Computed values

## TiRuO4(0 1 0) slab in Cmmm, 6.6 Å thick
DFT (PBEsol) results
remark: doubtful
surface energy: 0.66 J/m^2

## In5GaPAs5 in P3m1, point defect V_As[0] (site 5 of 5), 36-site supercell
DFT (r2SCAN) results
remark: doubtful: the moment doesn't fit the electron count, so bands are partly filled on this k-mesh
total spin magnetic moment of the cell: 0.875 μB
max. atomic spin moment m_s: 0.094 μB

## ZrTi3N4 in Pm-3m, point defect V_N[0] (next to 6 Ti), 32-site supercell
DFT (PBEsol) results
mean density of states in a window of roughly ±0.4 eV centred on E_F: 0.394 states/eV per atom

## HfTiO4(1 0 0) slab in Pmn2_1, 5.8 Å thick
vdW-DF-cx results
VBM depth below vacuum: 7.68 eV

## GeSi2O6 in C2, point defect Al_Si, 12.5% Al substitution
AM05 results
total spin magnetic moment of the cell: 1 μB
max. atomic spin moment m_s: 0.167 μB

## Ga2AsSb in P3m1, point defect Zn_Ga (next to 3 As and 1 Sb), sublattice concentration 1/18
r²SCAN+D3(BJ) results
calculated occupied-unoccupied gap: 0.000 eV

## Y2CdS4 in I4_1/amd, point defect Bi_Cd, sublattice concentration 1/4
r²SCAN+SOC results
remark: doubtful: it includes the strain energy of another functional's geometry
substitution energy: 2.23 eV

## L10 AuCu in P4/mmm, (110) surface, 12.3 Å film
DFT (LDA) results
work function: 5.26 eV

## CrB-type NiB
DFT (LDA) results
mean density of states in a window of roughly ±0.2 eV centred on E_F: 0.274 states/eV per atom
average v_F: 4.836 10⁵ m/s

## NaCl-type ScSe(0 0 1) slab, 13.5 Å thick
PET-OMat-S (machine-learned potential) results
surface energy: 0.23 J/m^2

## Hf2ZrTiO8 in C2/m, point defect Ti_Hf[0], 36-site supercell
DFT (PBE) results
average outward displacement of the defect's nearest neighbors: -0.072 Å
largest displacement magnitude among host-lattice atoms: 0.189 Å

## GeBi2Te4 in R3m
rVV10 results
formation enthalpy: -0.18 eV per atom
experiment: GeBi2Te4 (R-3m): formation enthalpy = -114 kJ/mol

## ScInGa2O6 in P-3m1, point defect Zn_Ga, sublattice concentration 1/6
PET-OMat-S (machine-learned potential) results
substitution energy: 2.36 eV

## PtCuAl2(1 0 0) slab in P2_1, 14.2 Å thick
DFT (PBEsol) results
surface energy: 1.82 J/m^2

## L10 NiPt in P4/mmm, (110) surface, 17.1 Å film
rev-vdW-DF2 results
mean density of states in a window of roughly ±0.2 eV centred on E_F: 1.619 states/eV per atom
spin polarization P close to the Fermi level: -36.73 %
max. atomic spin moment m_s: 0.725 μB

## Hf3C2N in C2/m
DFT (PBEsol) results
shortest interatomic distance d_min: 2.266 Å

## β-Ge3N4 in P63/m, (0001) surface, 4.6 Å film
PBEsol+D3 results
VBM depth below vacuum: 6.04 eV

## InGaAl2O6 in Cm, neutral Al vacancy (4-fold site), 30-atom cell
r²SCAN+D3(BJ) results
total spin magnetic moment of the cell: 3 μB
max. atomic spin moment m_s: 0.552 μB

## MgZnO2(11-20) slab in R-3m, 4.5 Å thick
HSE06@PBE results
calculated E_gap: 1.98 eV
experiment: Mg0.5Zn0.5O (alloy): band gap = 4.5 eV (film)

## NiAs-type CrTe, point defect Br_Te, 16.7% Br substitution
DFT (r2SCAN) results
mean density of states in a window of roughly ±0.4 eV centred on E_F: 0.389 states/eV per atom
spin polarization P close to the Fermi level: 99.06 %
total spin magnetic moment of the cell: 25 μB
max. atomic spin moment m_s: 3.925 μB

## PdSi in P213, (001) surface, 7.3 Å film
DFT (PBEsol) results
work function: 4.63 eV

## BaSrTiO4 in I4mm
SevenNet-l3i5 (machine-learned potential) results
atomic volume: 14.9 Å^3/atom

## RbAgF3 in Pm-3m, neutral Ag vacancy, 35-atom cell, from the pure elements
DFT (r2SCAN) results
ΔE_f: 2.09 eV

## In2Ga2BAlAs6 in Cm
optB88-vdW results
formation enthalpy: -0.21 eV per atom

## orthorhombic perovskite BaZrS3
DFT (PBEsol) results
calculated E_g (direct): 0.913 eV
experiment: band gap = 1.85 eV (distorted perovskite, ceramic, optical measurement)

## Ti2InN in P63/mmc, Zn substituting for In, 1 in 8
WC results
mean density of states in a window of roughly ±0.4 eV centred on E_F: 0.488 states/eV per atom

## ZrSiC2 in R3m, (11-20) surface, 6.6 Å film
optB88-vdW results
electron affinity: 2.87 eV

## GaBAsSb(11-20) slab in R3m, 3.8 Å thick
PBE+D3 results
VBM depth below vacuum: 5.07 eV

## GaSb, (110) film, about 11 Å thick, with P for the outermost Sb
DFT (PBE) results
electron affinity: 4.60 eV

## GaBS2 in P-6m2, point defect V_B[0], 32-site supercell
rev-vdW-DF2 results
total spin magnetic moment of the cell: 1.001 μB
max. atomic spin moment m_s: 0.217 μB

## SnGe7Si2 in Cm, point defect V_Sn[0], 40-site supercell
DFT (r2SCAN) results
mean density of states in a window of roughly ±0.4 eV centred on E_F: 0.155 states/eV per atom

## Li4Cl3Br in R-3m, (11-20) surface, 9.3 Å film
hybrid DFT (HSE06) results
calculated E_gap: 5.69 eV